Calculated properties

formula, space group, case, theory, remark, result, experiment
NbTaSi2C4, "P3m1, no. 156", "Nb_Si× defect (site 1 of 2), 32-atom host supercell", DFT (r2SCAN), -, density of states N(E) averaged over approximately E_F ± 0.4 eV 0.322 states/eV per atom, -
AgYMg, "P31m, no. 157", "Ag_Y× defect, 27-atom host supercell", DFT (PBEsol), -, density of states N(E) averaged over approximately E_F ± 0.4 eV 0.788 states/eV per atom, -
MoWTe4, "P2_1/m, no. 11", -, DFT-LDA, -, density of states N(E) averaged over approximately E_F ± 0.4 eV 0.343 states/eV per atom, -
epsilon-Ti2N, -, "V_Ti× defect, 24-atom host supercell", revPBE, -, density of states N(E) averaged over approximately E_F ± 0.4 eV 0.627 states/eV per atom, -
MoWTa2S8, "P1, no. 1", "Cl_S defect (site 2 of 8), on 1 of 16 sublattice sites", r2SCAN+D3(BJ), -, density of states N(E) averaged over approximately E_F ± 0.4 eV 0.308 states/eV per atom, -
AlFe, "R-3m, no. 166", -, DFT (r2SCAN), -, density of states N(E) averaged over approximately E_F ± 0.4 eV 0.975 states/eV per atom; spin polarisation of the electronic states near the Fermi level -79.04 %; maximum local spin moment 0.848 μ_B, AlFe (Pm-3m): ordered moment = 0 μB (for Fe)
HfMo2, Fd-3m, "neutral Mo-on-Hf antisite, 24-atom cell", DFT-LDA, -, density of states N(E) averaged over approximately E_F ± 0.4 eV 0.691 states/eV per atom, -
W3Mo5N8, P3m1, "O substituting for N (site 5 of 8), 4.17% O", DFT (r2SCAN), -, density of states N(E) averaged over approximately E_F ± 0.4 eV 0.389 states/eV per atom, -
AlTa6SiC4, "P-6m2, no. 187", "V_Ta× defect (site 3 of 3), 48-atom host supercell", r2SCAN+rVV10, -, density of states N(E) averaged over approximately E_F ± 0.4 eV 0.297 states/eV per atom, -
Zr5HfCN5, "Cm, no. 8", -, DFT (r2SCAN), -, density of states N(E) averaged over approximately E_F ± 0.4 eV 0.288 states/eV per atom; excess enthalpy over a mechanical mixture of C2/m Hf6CN5 and C2/m Zr6CN5 -3.847 meV per atom, -
Ni2B, "I4/mcm, no. 140", "H_i× defect, 24-atom host supercell", DFT (PBE), -, density of states N(E) averaged over approximately E_F ± 0.4 eV 0.569 states/eV per atom, -
MoRuK2O6, "P4/mmm, no. 123", "Ga_Ru defect, on 1 of 4 sublattice sites", DFT (r2SCAN), -, density of states N(E) averaged over approximately E_F ± 0.4 eV 0.304 states/eV per atom, -
CdPbTe2, "R-3m, no. 166", "Pb_Te× defect, 28-atom host supercell", DFT (PBE), -, density of states N(E) averaged over approximately E_F ± 0.4 eV 0.253 states/eV per atom, -
InGaSb2, "P3m1, no. 156", "Si_Ga defect, Si doping level: 25%", DFT-LDA, -, density of states N(E) averaged over approximately E_F ± 0.4 eV 0.198 states/eV per atom, -
NbTa2HfC4, "C2/m, no. 12", "Nb_Ta× defect, 32-atom host supercell", DFT (r2SCAN), -, density of states N(E) averaged over approximately E_F ± 0.4 eV 0.291 states/eV per atom, -
4Hc-TaSe2, P63mc, "Cl substituting for Se (site 2 of 4), 1 in 24", PBE+D3(BJ), doubtful, density of states N(E) averaged over approximately E_F ± 0.4 eV 0.628 states/eV per atom, -
HfSnSe3Te, P3m1, "Cl substituting for Se (site 1 of 3), 3.7% Cl", rev-vdW-DF2, -, density of states N(E) averaged over approximately E_F ± 0.4 eV 0.188 states/eV per atom, -
fluorite-type NiSi2, -, "V_Si× defect, 24-atom host supercell", DFT (PBEsol), -, density of states N(E) averaged over approximately E_F ± 0.4 eV 0.275 states/eV per atom, -
Mo2Ti3Hf3N4, "C2, no. 5", -, rev-vdW-DF2, -, density of states N(E) averaged over approximately E_F ± 0.4 eV 0.590 states/eV per atom, -
ThSbTe, "P4/nmm, no. 129", "La_Th defect, on 1 of 8 sublattice sites", DFT (r2SCAN), -, density of states N(E) averaged over approximately E_F ± 0.4 eV 0.383 states/eV per atom, -
HfW2TiSi4, "Pmm2, no. 25", "Ge_Si defect (next to 2 Hf, 6 Si, 1 Ti and 3 W), Ge doping level: 12.5%", DFT-LDA, "doubtful: the cells may differ in a second way, such as a distortion that only some of them made, so their differences needn't come from the stated change", density of states N(E) averaged over approximately E_F ± 0.4 eV 0.480 states/eV per atom, -
IrPt3Si4, Pm, "Mn substituting for Ir, 1 in 4", DFT (PBE), -, density of states N(E) averaged over approximately E_F ± 0.4 eV 0.247 states/eV per atom; spin polarisation of the electronic states near the Fermi level -4.49 %; net spin magnetic moment per cell 1.018 μ_B; maximum local spin moment 1.065 μ_B, -
LuYCo4, F-43m, "neutral Y vacancy, 24-atom cell", DFT (PBE), -, density of states N(E) averaged over approximately E_F ± 0.4 eV 1.232 states/eV per atom; spin polarisation of the electronic states near the Fermi level -58.34 %; net spin magnetic moment per cell 17.16 μ_B; maximum local spin moment 1.486 μ_B, -
HfTi2N3, P-3m1, "neutral Hf vacancy, 48-atom cell", DFT (PBEsol), -, density of states N(E) averaged over approximately E_F ± 0.4 eV 0.363 states/eV per atom, -